triclinic Hf₂TeO₆ (space group P1̄) / r²SCAN+rVV10 / calculated E_gap 3.11 eV
Ta3C (space group R-3m) / r²SCAN / net magnetization 0.00 μ_B/atom
hexagonal Sc₇Pd₃H₈ (space group P6₃mc) / r²SCAN (remark: the crystal is unstable) / decomposition energy per H₂ released 0.91 eV per molecule
orthorhombic Zr₃O (space group Pnna) / r²SCAN / volume 18.1 Å³/atom [lab value: Zr3O (R-3c): volume = 17.83 Å³/atom (diffraction)]